First-principles data

Zr2Ni12Si7 [P-3], -2.4% biaxial strain in the (11-20) plane; HSEsol; average DOS within approximately ±0.4 eV of the Fermi level 0.346 states/eV per atom
tetragonal Ba2Nb5O9 [P4/mmm]; DFT-PBEsol; average DOS within approximately ±0.4 eV of the Fermi level 0.212 states/eV per atom
orthorhombic La2Co4SiGeN2 [Amm2], spin-restricted; DFT-HSE06; average DOS within approximately ±0.4 eV of the Fermi level 0.529 states/eV per atom
BaSr3Cd4Bi4S2 [Amm2]; DFT-PBEsol (remark: doubtful); average DOS within approximately ±0.4 eV of the Fermi level 0.354 states/eV per atom
tetragonal ZrCrW [P-4m2]; DFT-PBEsol; average DOS within approximately ±0.4 eV of the Fermi level 0.718 states/eV per atom
fct PtFe, +1.6% (001) biaxial strain; DFT-PBEsol (remark: not the ground state); average DOS within approximately ±0.4 eV of the Fermi level 1.209 states/eV per atom; maximum site-projected spin moment 2.949 μB; strain energy E_s 5.918 meV per atom; mean biaxial stress (tension positive) 4.786 GPa; vs observed: PtFe (P4/mmm): ordered moment 2.8 μB (for Fe, by neutron diffraction, on a bulk sample)
rhombohedral B13C2; LAK; average DOS within approximately ±0.4 eV of the Fermi level 0.214 states/eV per atom
monoclinic Ti2Ni2SiGe [P21/m], P = 4 GPa; DFT-r2SCAN (remark: doubtful: the average over energy may be far from the value at the Fermi level itself, and can even change the other way); average DOS within approximately ±0.4 eV of the Fermi level 0.465 states/eV per atom
trigonal TiSn3S5Te3 [P3m1]; r²SCAN+D3(BJ); average DOS within approximately ±0.4 eV of the Fermi level 0.312 states/eV per atom
Ba4TeSI2 [Cmmm]; DFT-PBEsol; average DOS within approximately ±0.4 eV of the Fermi level 0.407 states/eV per atom; energy per atom referenced to the P2/m atomic arrangement 40.72 meV per atom
hexagonal MoSn2 [P6222]; TM; average DOS within approximately ±0.4 eV of the Fermi level 0.484 states/eV per atom
ZrMo3S2Te6 [P3m1]; r²SCAN+rVV10; average DOS within approximately ±0.4 eV of the Fermi level 0.340 states/eV per atom
triclinic LuSc5Se4S4 [P-1]; mBEEF; average DOS within approximately ±0.4 eV of the Fermi level 0.315 states/eV per atom
monoclinic NbMo2Pt2Al6 [Cm]; optB88-vdW; average DOS within approximately ±0.4 eV of the Fermi level 0.658 states/eV per atom
ZrTa7C4 [Pm]; vdW-DF2; average DOS within approximately ±0.4 eV of the Fermi level 0.499 states/eV per atom
orthorhombic Y3Pd4As4 [Immm], same cell size and shape as Y3Co4As4; HISS; average DOS within approximately ±0.4 eV of the Fermi level 0.257 states/eV per atom
monoclinic Co3RuAg6Cu6 [Pm], uniaxially strained by +1% along [100], zero transverse strain; DFT-HSE06; average DOS within approximately ±0.4 eV of the Fermi level 0.290 states/eV per atom; spin polarization around the Fermi energy -18.27 %; maximum site-projected spin moment 2.322 μB
hexagonal ZrNi3Ge2 [P63/mmc], same cell size and shape as TiNi3Ge2; DFT-r2SCAN; average DOS within approximately ±0.4 eV of the Fermi level 0.537 states/eV per atom
trigonal TiSn3S7Te [P3m1]; rev-vdW-DF2; average DOS within approximately ±0.4 eV of the Fermi level 0.358 states/eV per atom
Co4CuSe8 [F-43m], +1.2% uniaxial strain along [001]; vdW-DF3-opt1; average DOS within approximately ±0.4 eV of the Fermi level 0.538 states/eV per atom; strain energy E_s 0.402 meV per atom; uniaxial stress (tension positive) 0.751 GPa
tetragonal Ti4CoCu8Al3 [P4/mmm]; r²SCAN+rVV10; average DOS within approximately ±0.4 eV of the Fermi level 0.548 states/eV per atom; spin polarization around the Fermi energy 4.17 %; maximum site-projected spin moment 1.810 μB
trigonal Ti4ZrSe10 [P-3m1], +1.5% shear deformation between [1-100] and [11-20]; TM; average DOS within approximately ±0.4 eV of the Fermi level 0.328 states/eV per atom
monoclinic Au2GaTe3 [Cc]; DFT-PBEsol; average DOS within approximately ±0.4 eV of the Fermi level 0.374 states/eV per atom
Au2ZnIn3 [Pn-3m], on the lattice of Au2Al3Zn; DFT-PBEsol (remark: doubtful); average DOS within approximately ±0.4 eV of the Fermi level 0.324 states/eV per atom
tetragonal BaPbHfNbO6 [I-4m2]; DFT-PBEsol (remark: doubtful: the average over energy may be far from the value at the Fermi level itself, and can even change the other way); average DOS within approximately ±0.4 eV of the Fermi level 0.307 states/eV per atom
rhombohedral CaY3Al8 [R3m]; r²SCAN+rVV10; average DOS within approximately ±0.4 eV of the Fermi level 0.498 states/eV per atom
orthorhombic Ru3Pd3Al5Sn [Cmm2], +1% (001) biaxial strain; TASK; average DOS within approximately ±0.4 eV of the Fermi level 0.204 states/eV per atom
trigonal NbWZr2S8 [P3m1], P = 1 GPa; SCAN+rVV10; average DOS within approximately ±0.4 eV of the Fermi level 0.316 states/eV per atom
cubic Ag12In3Au [Im-3m]; TM; average DOS within approximately ±0.4 eV of the Fermi level 0.277 states/eV per atom
ZrNbMo2Si2 [Pmn21]; DFT-PBEsol; average DOS within approximately ±0.4 eV of the Fermi level 0.600 states/eV per atom; Hill-averaged shear modulus G_H 108.7 GPa; Hill-averaged Young's modulus 277.9 GPa; isotropic Poisson ratio (VRH) 0.278; longitudinal sound velocity v_l (polycrystalline) 6.844 km s⁻¹; transverse sound velocity v_t of the polycrystalline aggregate 3.794 km s⁻¹
tetragonal Mn2Ga5 [P4/mbm], P = 3 GPa; DFT-PBEsol; average DOS within approximately ±0.4 eV of the Fermi level 0.455 states/eV per atom; spin polarization around the Fermi energy -22.12 %; maximum site-projected spin moment 1.997 μB; vs observed: Mn2Ga5 (P4/mbm) at ambient pressure: ordered moment 1.777 μB (for Mn, neutron diffraction)
hexagonal Ca5Ir3S12 [P-62m], uniaxially strained by +1.6% along [1-100]; r²SCAN+D3(BJ)-ATM; average DOS within approximately ±0.4 eV of the Fermi level 0.626 states/eV per atom; strain energy E_s 0.535 meV per atom; uniaxial stress (tension positive) 0.474 GPa